We ran r²SCAN on tetragonal NiCo4 (I4/m) and found that its compression modulus is 214 GPa.

When La2OSe2 (P21/c) is calculated with r²SCAN, the compression modulus is 73 GPa.

When tetragonal In2LaSr (P4/mmm) is calculated with r²SCAN, the compression modulus is 41 GPa.

We ran r²SCAN on tetragonal Sn2AgNiLa (P4/nmm) and found that its compression modulus is 89 GPa.

We ran r²SCAN on tetragonal ZnPtCaSi2 (I-4m2) and found that its compression modulus is 111 GPa.

We ran r2SCAN+rVV10 on triclinic C14H16CuN8O10 (P-1) and found that its compression modulus is 28 GPa.

We ran r²SCAN on tetragonal VSc3O (P4/mmm) and found that its compression modulus is 96 GPa.

When C2H4CdIN5 (P21/c) is calculated with r2SCAN+rVV10, the compression modulus is 19 GPa.

We ran r²SCAN on Sc3Pt4Al (P4/mmm) and found that its compression modulus is 160 GPa.

We ran r2SCAN+U on orthorhombic LiMnF4·H2O (Pnma) and found that its compression modulus is 49 GPa.

When CaAg2Al2 (I4/mmm) is calculated with r²SCAN, the compression modulus is 69 GPa.

In the lab, PtN2 (Pa-3) shows a bulk modulus of 354 GPa (X-ray equation of state). We ran r²SCAN on cubic PtN2 (Pa-3) and found that its compression modulus is 321 GPa.